1. tetragonal barium peroxide: hybrid DFT (HSE06) calculated band gap 3.75 eV
2. Mg2SSe (space group P3m1): DFT (PBE) calculated band gap 2.88 eV
3. wurtzite boron phosphide (space group No. 186): hybrid DFT (HSE06) calculated band gap 1.70 eV [experiment: BP (F-43m): band gap 2.0 eV (300 K)]
4. Al2 N1 P1 (space group No. 156), +1% biaxial strain in the (11-20) plane: PBE+D3(BJ) calculated band gap 0.00 eV
5. N2 Pb2 Zn1 (space group No. 139), at 5 GPa: hybrid DFT (HSE06) calculated band gap 0.00 eV
6. Al1 B7 N8 (space group No. 35): HSE06@PBE calculated band gap 4.96 eV
7. ScCu3In2O6 (space group C2/m): DFT (PBE) calculated band gap 0.79 eV
8. As1 Ga3 P2 (space group No. 156): GW (G₀W₀@PBE) (remark: doubtful: the step to a band edge, which was taken from another method's bands, may not hold here) calculated band gap 1.80 eV